Q: What does DFT-HSE06 give for LaAu2AlO4 (space group C2/m)?
A: The volume per atom is 14.9 Å^3/atom.

Task: estimate the DFT-PBEsol result for ScPd5In2 (space group I4/mmm).
Answer: E_f -0.68 eV per atom

Q: What does TASK give for kesterite Cu2ZnGeS4 (space group I-4)?
A: The theoretical smallest direct gap is 1.533 eV.
In experiments on Cu2ZnGeS4 (I-4), the band gap is 2.25 eV (single crystal, spectroscopic ellipsometry at room temperature).

Task: estimate the DFT-r2SCAN result for AgSn2InTe4 (space group P2/m) (+1.5% biaxial strain in the (100) plane).
Answer: volume per atom 29.9 Å^3/atom